GFN1-xTB (tight binding) predicts that trigonal ordered Ge$_{0.25}$Si$_{0.75}$C in P3m1, no. 156 has a hole effective mass (harmonic mean over directions) of 0.946 m0.

rev-vdW-DF2 gives rhombohedral MoS$_2$ in R3m, no. 160 (on the lattice of MoSe2) a nearest-neighbor distance averaged over all atoms of 2.446 Å and a ⟨d⟩ from the S site to its 3 NNs of 2.446 Å.

GGA-PBE gives Pt4Au3 in R3m (+3% uniaxial strain along [0001]) a N(E) within ~0.2 eV of E$_F$ of 0.864 states/eV per atom.

WC predicts that Ta3VO10 in Amm2 has a volume per atom of 16 Å³ per atom.

HSE gives monoclinic FePS$_3$ in C2/m, no. 12 (+2.4% biaxial strain in the (001) plane, other dimensions held) (remark: not the ground state) a calculated lowest direct bandgap of 2.745 eV and a largest on-site spin moment of 3.540 μ_B. Measurements on unstrained FePS3 (monoclinic layered, C2/m) find an ordered moment of 4.52 μB (single crystal, for Fe, 2 K, single-crystal neutron diffraction).

GGA-PBE predicts that NiAs-type PtSn (-1% uniaxial strain along [11-20]) has a volume per atom of 21 Å³ per atom. In the lab, unstrained PtSn (P63/mmc) shows a volume of 19.91 Å³/atom (diffraction).

GGA-PBEsol predicts that rhombohedral Y$_2$Sc$_2$InN$_5$ in R3m, no. 160 (+1.5% biaxial strain in the (0001) plane, other dimensions held) has a calculated lowest direct bandgap of 1.224 eV.

GGA-PBE gives hexagonal Hf$_6$AlSiC$_4$ in P-6m2, no. 187 a heat of formation of -0.9 eV/atom.